Calculations on orthorhombic CsGeI2Br (space group Pmmm) (ε_biax = +2% in the (001) plane) with DFT (r2SCAN) yield a calculated smallest direct gap of 2.039 eV.
With DFT (LDA), we obtain for In6P5As (space group Cm) (remark: doubtful: the gap is so narrow that the bands may be crossed or inverted) a calculated smallest direct gap of 0.086 eV.
In the lab, MgTe (F-43m) shows a band gap of 3.6 eV. Calculations on hexagonal magnesium telluride (MgTe) (space group P6422) with HSE06@PBE yield a calculated smallest direct gap of 2.598 eV.
Experimentally, MgZnO2 (alloy, P63mc) has a band gap of 4.5 eV (film). Calculations on MgZnO2 (space group R-3m) (-4.5% biaxial strain in the (0001) plane) with DFT (PBEsol) yield a calculated smallest direct gap of 3.112 eV.
With HSE06+D3(BJ), we obtain for orthorhombic KScHf2O6 (space group Amm2) a calculated smallest direct gap of 5.557 eV.
As measured, unstrained WO3 (P21/c) has a smallest direct gap of 3.5 eV (direct optical gap, photoelectrochemical). Calculations on monoclinic tungstia (space group P21/c) (ε_biax = +2.4% in the (100) plane) with DFT (PBE) yield a calculated smallest direct gap of 1.372 eV.
With DFT (PBEsol), we obtain for PbTiO2S (space group Pmm2) a calculated smallest direct gap of 0.885 eV.
Calculations on orthorhombic Ga3AlP4 (space group Amm2) (ε_biax = +2% in the (001) plane) with DFT (PBE) yield a calculated smallest direct gap of 1.401 eV.
With DFT (PBEsol), we obtain for rhombohedral GeSi3 (space group R3m) (+2.4% strain along the [0001] axis, no transverse cell relaxation) a calculated smallest direct gap of 1.136 eV.
With HSE06@PBE, we obtain for α-LiFeO2-type lithium indate (under uniaxial strain of -2% in the [001] direction) a calculated smallest direct gap of 4.107 eV.
Calculations on monoclinic Al8P5As3 (space group Pm) (with the lattice vectors of Ga8P5As3) with DFT (PBEsol) yield a calculated smallest direct gap of 1.613 eV.
With DFT (r2SCAN), we obtain for tetragonal BaSrHfTiO6 (space group I-4) a calculated smallest direct gap of 2.980 eV.
In the lab, unstrained GaAs (F-43m) shows a band gap of 1.4 eV (300 K). With HSE06@PBE, we obtain for wurtzite GaAs (space group P63mc) (+6.75% shear strain between [11-20] and [1-100]) a calculated smallest direct gap of 0.928 eV.
Calculations on orthorhombic GeSi3O8 (space group Cmmm) (ε_biax = +1% in the (001) plane) with DFT (PBEsol) yield a calculated smallest direct gap of 3.734 eV.
Experiment gives SiC (cubic, F-43m) a smallest direct gap of 6.0 eV (300 K). With GFN1-xTB (tight binding), we obtain for 4H-carborundum (space group P63mc) (relaxed from P63mc) a calculated smallest direct gap of 3.118 eV.
With DFT (PBE), we obtain for Rb2TlBiCl6 (space group Fm-3m) a calculated smallest direct gap of 1.836 eV.